DFT results

[r2SCAN meta-GGA] baddeleyite-type tantalum oxide nitride: cell volume per atom = 11 Å³ per atom; vs measured: volume 10.76 Å³/atom (diffraction)